According to r²SCAN, Ba2Rh2Sn in Immm, #71 has an average volume per atom of 27 Å^3/atom.

At the r²SCAN level, skutterudite CoAs3 in Im-3 shows an average volume per atom of 17 Å^3/atom. In the lab, CoAs3 (Im-3) shows a volume of 17.26 Å³/atom (diffraction).

At the r2SCAN+rVV10 level, Ga2SiS in I-42d shows an average volume per atom of 21 Å^3/atom.

At the r2SCAN+rVV10 level, ScSI in Pmmn, #59 shows an average volume per atom of 29 Å^3/atom.

At the r²SCAN level, Ba2LaMn3O7 in Pmmm, #47 shows an average volume per atom of 14 Å^3/atom.

According to HSE, Sc2GeS in I4_1/amd, #141 has an average volume per atom of 19 Å^3/atom.

At the r²SCAN level, Sc3AsSe2 in C2/c shows an average volume per atom of 20 Å^3/atom.

According to r²SCAN, Li2SrZn2Si2 in R-3m, #166 has an average volume per atom of 18 Å^3/atom.

At the r2SCAN+rVV10 level, ZrOS in P2_13, #198 shows an average volume per atom of 15 Å^3/atom. Experiment gives it a volume of 15.40 Å³/atom (diffraction).

According to r²SCAN, CaPr2BeO5 in Pna2_1, #33 has an average volume per atom of 12 Å^3/atom.

At the r²SCAN level, Ti5Si3C in P63/mcm shows an average volume per atom of 14 Å^3/atom.

At the r2SCANh level, In2TiO5 in Pnma, #62 shows an average volume per atom of 12 Å^3/atom.